DFT results

r²SCAN run on Ba2CoB2O6 (space group C2/m), (100)-oriented surface, t_film = 4.2 Å (remark: not the ground state) finished: valence band maximum below the vacuum level = 3.02 eV
r2SCAN+D3(BJ)-ATM+SOC run on SrLa5In4 (space group P4/mmm) finished: computed band-gap energy = 0.00 eV
r2SCAN+SOC run on TiIrPt2 (space group P4/mmm), neutral Ti on the Pt site, 32-atom supercell finished: density of states within about 0.4 eV of the Fermi energy = 0.510 states/eV per atom
r2SCAN+rVV10 run on ZrNb2Mo2 (space group Cmcm), (001)-oriented surface, t_film = 7.0 Å finished: surface formation energy = 2.60 J/m²
PBEsol run on monoclinic Ga2S3 finished: formation energy from the elements = -0.69 eV per atom; vs experiment: formation enthalpy -516 kJ/mol (298 K, thermochemical tables)
HISS run on Al5P3As2 (space group C2), (100)-oriented surface, t_film = 8.8 Å finished: computed lowest direct bandgap = 1.395 eV
PET-OMat-S+D3(BJ) (machine-learned potential) run on ScSbSe2Te (space group Cm) finished: minimum optical phonon frequency ω_min at the Γ point (imaginary modes negative) = 50.60 cm^-1
PBEsol run on Pt2Au3Ag2 (space group C2/m) (remark: without LO-TO splitting) finished: highest Γ-point phonon frequency = 173 cm^-1